In3Ga in Cmmm, No. 65 by DFT (PBEsol) => volume per atom 24 Å3/atom
HfSi4C5 in I-4m2, No. 119 by GFN1-xTB (tight binding) => volume per atom 12 Å3/atom
GeSi3C3Sn in Pm, No. 6, external pressure of 10 GPa by CHGNet 0.3.0 (machine-learned potential) => volume per atom 13 Å3/atom
PbSb2O6-type SrSb2O6 by CHGNet 0.3.0 (machine-learned potential) => volume per atom 15 Å3/atom; vs measured: volume = 14.35 Å³/atom (294 K, diffraction)
AlGa5N6 in P31m, No. 157 by SevenNet-l3i5 (machine-learned potential) => volume per atom 12 Å3/atom
MnVAs2Br2 in Pm, No. 6 by DFT (PBEsol) => volume per atom 20 Å3/atom
K4ZnBiAs in R3m by DFT-LDA => volume per atom 37 Å3/atom
trigonal Se in P3221, No. 154, under biaxial strain of -1.6% in the (0001) plane by PET-MAD-S 1.6+D3(BJ) (machine-learned potential) (remark: doubtful: it relaxed to a cell whose proportions differ from the given one's by over 8%) => volume per atom 27 Å3/atom; vs measured: unstrained Se (P3221): volume = 27.10 Å³/atom (diffraction)
Ruddlesden–Popper Sr4Ti3O10, uniaxial strain ∥ [100]: +1.6% by rigid-ion Morse (force field) => volume per atom 13 Å3/atom
ZnCu2 in I4/mmm, No. 139, under biaxial strain of +2% in the (001) plane by DFT (PBE) => volume per atom 13 Å3/atom
rhombohedral GeSe in R3m by DFT-LDA => volume per atom 21 Å3/atom; vs measured: GeSe (Pnma): volume = 22.91 Å³/atom (diffraction)
ZnSnO3 in R3c, -1.2% biaxial strain in the (0001) plane by PET-OMAD-S (machine-learned potential) => volume per atom 11 Å3/atom
TiSi2-type RuAl2, uniaxial strain ∥ [100]: +2% by r2SCAN meta-GGA => volume per atom 14 Å3/atom
PtNi5Al2 in R-3m, No. 166 by SCAN => volume per atom 11 Å3/atom
high quartz (SiO2) by PET-OMat-S (machine-learned potential) => volume per atom 14 Å3/atom; vs measured: volume = 13.23 Å³/atom (diffraction)
Na2PdC2 in P-3m1, No. 164, under biaxial strain of +2% in the (0001) plane by DFT (PBE) => volume per atom 19 Å3/atom